First-principles data

C$_{2}$F$_{6}$Hg$_{2}$O$_{6}$S$_{2}$ (P-1), external pressure of 1.5 GPa; DFT-LDA; directional harmonic mean hole mass ⟨1/m$_{h}$*⟩⁻¹: 4.462 mₑ
HgMg$_{5}$Se$_{4}$Te$_{2}$ (P3m1); PET-OMat-S (machine-learned potential); mean atomic volume: 29.9 Å3/atom
LiCaCl3 (Cmc21); vdW-DF-C09 (remark: doubtful); directional harmonic mean hole mass ⟨1/m$_{h}$*⟩⁻¹: 2.442 mₑ
LiNbIrGa (F-43m); r²SCAN; mean atomic volume: 14.4 Å3/atom
C2H7N3O2 (P-1), at 3 GPa; HISS; theoretical direct band gap: 5.525 eV
V$_{5}$Te$_{4}$ (I4/m), external pressure of 1.5 GPa; BEEF-vdW (remark: doubtful); density of states within about 0.2 eV of the Fermi energy: 1.006 states/eV per atom; near-E$_{F}$ spin polarization: 19.37 %; largest local spin magnetic moment μ$_{spin}$: 1.291 μ_B
Ti$_{9}$Zn$_{3}$CN$_{2}$ (P-3m1); HSE; mean atomic volume: 13.7 Å3/atom
Sr$_{4}$ZnCdO$_{6}$ (C2/m), external pressure of 4 GPa; r²SCAN; theoretical E$_{gap}$: 1.30 eV
GaB4AsSb4 (Cm); MACE-MPA-0 (machine-learned potential); shear modulus (VRH average): 39.98 GPa; E$_{VRH}$: 104.8 GPa; ν$_{VRH}$: 0.311; empirically predicted hardness H$_{V}$: 6.036 GPa; polycrystalline P-wave velocity: 5.006 km/s; isotropic aggregate V$_{S}$: 2.621 km/s
WO$_{2}$ (C2/c); rMS-RPBEl (remark: doubtful: it includes the strain energy of another functional's geometry); formation energy per atom: -1.47 eV atom⁻¹ [lab value: WO2 (P21/c): formation enthalpy = -589.6 kJ/mol (298 K, Kubaschewski thermochemical tables)]
CuBiTe2 (I-42d); AK13; conduction-band effective mass: 0.72 mₑ
Sc$_{4}$BSb$_{2}$ (I4/mmm), under biaxial strain of -3% in the (100) plane, other dimensions fixed; N12; density of states within about 0.2 eV of the Fermi energy: 0.652 states/eV per atom; strain energy: 28.52 meV per atom; mean in-plane stress (negative in compression): -7.745 GPa
HBr phase III; rev-vdW-DF2; theoretical E$_{gap}$: 4.46 eV
YFe (P6$_{3}$/mmc); HSE; incompressibility: 96 GPa
Hg$_{2}$Be$_{3}$SSe$_{4}$ (R3m); PET-MAD-S 1.6 (machine-learned potential); mean atomic volume: 21.1 Å3/atom
Co$_{2}$PdAl$_{4}$ (Imm2); GGA-PBEsol; density of states within about 0.2 eV of the Fermi energy: 0.510 states/eV per atom; shear modulus (VRH average): 52.73 GPa; E$_{VRH}$: 141.0 GPa; ν$_{VRH}$: 0.337; polycrystalline P-wave velocity: 5.985 km/s; isotropic aggregate V$_{S}$: 2.966 km/s
urea phase IV (CH$_{4}$N$_{2}$O); PET-MAD-S 1.6+D3(BJ) (machine-learned potential) (remark: without LO-TO splitting); top zone-centre optical mode: 3602 cm^-1
Mg$_{3}$HgS$_{3}$Se (Amm2); v2-sregTM; directional harmonic mean hole mass ⟨1/m$_{h}$*⟩⁻¹: 0.524 mₑ
Ba5SrTi4O14 (Amm2), +0.5% uniaxial strain along [001]; HSE; theoretical direct band gap: 3.376 eV
Ca$_{2}$Mo$_{2}$NO$_{5}$ (P4/mmm), in the unit cell of Sr$_{2}$Mo$_{2}$NO$_{5}$; vdW-DF3-opt1; density of states within about 0.2 eV of the Fermi energy: 0.250 states/eV per atom
Lu$_{2}$ScCuO$_{6}$ (P-1); SevenNet-0 (machine-learned potential); formation energy per atom: -2.86 eV atom⁻¹
Ge$_{2}$Cu$_{3}$ZnO$_{6}$ (P4mm), in the unit cell of Ge$_{2}$Sn$_{3}$ZnO$_{6}$; rev-vdW-DF2; density of states within about 0.4 eV of the Fermi energy: 0.279 states/eV per atom; near-E$_{F}$ spin polarization: -6.83 %
HfTiBr6 (Fm-3m); DFT-LDA (remark: not the ground state); theoretical E$_{gap}$: 0.00 eV
Sc3CoPt2 (P4/mmm), +0.75% biaxial strain in the (001) plane; OFR2 (remark: doubtful); magnetic moment per atom: 0.14 μB per atom